First-principles data

Te2SO7 (#31)
functional: HSE06
calculated energy band gap: 4.20 eV

Lu2I3Cl3 (#155)
functional: HSE06
calculated energy band gap: 4.38 eV

thallium aluminum telluride (TlAlTe2) (#71)
functional: r²SCAN+rVV10
calculated energy band gap: 0.74 eV

rubidium strontium bromide (RbSrBr3) (#62)
functional: DD-r²SCANH with spin-orbit coupling
calculated energy band gap: 7.46 eV

SnP2Se3S3 (#146)
functional: HSE06
calculated energy band gap: 1.38 eV

O3-NaRhO2
functional: HSE06
calculated energy band gap: 3.25 eV
observed: band gap 1.8 eV (298 K, UV-vis diffuse reflectance)

ZrVW8 intermetallic (#85)
functional: PBE
calculated energy band gap: 0.00 eV

TlHgF3 (R3c)
functional: r2SCAN
calculated energy band gap: 2.98 eV